Simulation summary

Crystal & Symmetry & observed & Theory & Atomic volume [A^3/atom] \\
\hline
SnO2 & P6222 & SnO2 (P42/mnm): volume = 11.92 Å³/atom (diffraction) & LDA & 21.7 \\